Calculated properties

GGA-PBEsol run on boron subphosphide in R-3m finished: lattice constant c = 11.789 Å; vs experiment: a = 5.99, c = 11.84 Å (rhombohedral)
RPBE run on rock-salt tantalum carbide finished: c33 = 696 GPa, c44 = 174 GPa, c66 = 174 GPa; vs experiment: C44 = 153 GPa (B1, single crystal, ultrasonics)
LDA run on Co2TiGa in Fm-3m finished: spin moment of cobalt = 0.39 Bohr magnetons
PBE+D3 run on double perovskite Ca2AlTaO6 finished: lattice constant a = 5.364 Å, b lattice parameter = 5.438 Å, lattice constant c = 9.310 Å, angle between the a and c axes = 125.04 °
PBE+U run on brownmillerite-type Sr2Co2O5 in Ima2 finished: polycrystalline shear modulus G = 43.8 GPa, Young's modulus (isotropic average) = 112 GPa, isotropic Poisson ratio ν = 0.282, c11 = 132 GPa, c12 = 76.8 GPa, c13 = 56.1 GPa
r²SCAN+D4 run on NaOsO3 in Pnma finished: mean atomic volume = 10.7 A^3/atom
r²SCAN run on K2S in Fm-3m finished: mean atomic volume = 34.0 A^3/atom; vs experiment: volume = 33.65 Å³/atom (diffraction)
r²SCAN run on thenardite (sodium sulfate) finished: mean atomic volume = 12.5 A^3/atom; vs experiment: volume = 12.67 Å³/atom (diffraction)
r²SCAN+D3 run on O3-lithium cobalt oxide finished: maximum Gamma-point phonon wavenumber with the LO-TO correction = 695 1/cm
B3LYP run on MgTa2O6 in P42/mnm finished: theoretical smallest valence-to-conduction band separation at the same k-point = 4.70 eV; vs experiment: optical gap = 4.28 eV (at an unstated temperature, from the absorption edge in transmission, on a single crystal)
SCAN run on silver orthovanadate in C2/c finished: mean atomic volume = 14.3 A^3/atom; vs experiment: volume = 14.58 Å³/atom (100 K, diffraction)
r²SCAN+D3 run on Cs2Hg3S4 in Ibam finished: mean atomic volume = 29.3 A^3/atom; vs experiment: volume = 29.19 Å³/atom (293 K, diffraction)
PBE+U run on manganese sulfate in Cmcm (remark: in its own antiferromagnetic order) finished: total magnetic moment per atom = 0.00 μB/atom
RPBE run on rock-salt manganese(II) oxide in Fm-3m finished: spin moment of manganese = 4.11 Bohr magnetons; vs experiment: ordered moment = 4.7 μB (rock-salt, for Mn)
PBE+D3 run on alpha-niobium dioxide in I4_1/a finished: lattice constant a = 13.700 Å, lattice constant c = 6.018 Å; vs experiment: a = 13.71, c = 5.985 Å (tetragonal, distorted rutile superstructure, X-ray diffraction)
HSE run on LuIr2 in Fd-3m finished: formation energy per atom = -0.85 eV atom⁻¹
SCAN run on L12 ZrRh3 in Pm-3m finished: c33 = 362 GPa, c44 = 159 GPa, c66 = 159 GPa
BLYP run on olivine lithium iron phosphate finished: formation energy per atom = -2.00 eV atom⁻¹; vs experiment: formation enthalpy = -1616 kJ/mol (triphylite, 298 K)
revPBE run on α-sodium metavanadate finished: theoretical band gap = 3.23 eV; vs experiment: band gap = 3.1 eV (powder, 295 K, diffuse reflectance)
r²SCAN run on Na2In2SiS6 in Cc finished: mean atomic volume = 25.2 A^3/atom; vs experiment: volume = 24.43 Å³/atom (293 K, diffraction)
r²SCAN+D4 run on K2FeGe3Se8 in P2_1 finished: lattice constant a = 7.426 Å, b lattice parameter = 12.350 Å, lattice constant c = 17.608 Å, angle between the a and c axes = 97.06 °
AM05 run on chiral clathrate Ba6Ge25 finished: lattice constant a = 14.531 Å; vs experiment: a = 14.563 Å (298 K, XRD)
LDA run on antifluorite Li2S in Fm-3m finished: lattice constant a = 5.568 Å; vs experiment: a = 5.71 Å (fluorite, X-ray diffraction)
HSEsol run on CsCl-type thallium chloride finished: static relative permittivity = 65.8; vs experiment: static permittivity = 31.9 (table mostly at 300 K)
PET-OMat (a learned potential that was trained on PBE), at its own relaxed structure and not DFT's run on α-diniobium carbide in Pnma finished: mean atomic volume = 14.3 A^3/atom
r²SCAN0 run on AlB2-type TaB2 in P6/mmm finished: polycrystalline shear modulus G = 228 GPa, Young's modulus (isotropic average) = 558 GPa, isotropic Poisson ratio ν = 0.223, c11 = 676 GPa, c12 = 138 GPa, c13 = 222 GPa; vs experiment: shear modulus = 228 GPa (powder), Young's modulus = 551 GPa (powder)
LAK run on chalcopyrite copper gallium sulfide finished: formation energy per atom = -0.78 eV atom⁻¹
PBE+D3 run on halite (sodium chloride) finished: c33 = 61.6 GPa, c44 = 12.5 GPa, c66 = 12.5 GPa; vs experiment: C44 = 13.31 GPa (4.2 K), C66 = 12.8 GPa (single crystal)
B3LYP run on bixbyite In2O3 in Ia-3 finished: c33 = 246 GPa, c44 = 63.3 GPa, c66 = 63.3 GPa
revPBE, Reuss's bound, as under hydrostatic pressure run on cuprous chromite in R-3m finished: incompressibility = 128 GPa; vs experiment: bulk modulus = 156.7 GPa (powder, high-pressure X-ray diffraction)
rVV10 run on sodium nitrite in Imm2 finished: incompressibility = 32 GPa; vs experiment: bulk modulus = 21.9 GPa (single crystal, diamond-anvil single-crystal XRD)
LC-ωPBE run on CsInTe2 in C2/c, structure relaxed with r2SCAN+rVV10 finished: theoretical smallest valence-to-conduction band separation at the same k-point = 6.80 eV